Computed values

Q: What does HSEsol give for chalcopyrite CdGeAs2 in I-42d?
A: The calculated band gap E$_{g}$ is 0.54 eV.
When it is measured, the band gap is 0.57 eV.

Task: estimate the HSE06 result for LiMgSbO4 in P4122.
Answer: calculated band gap E$_{g}$ 4.60 eV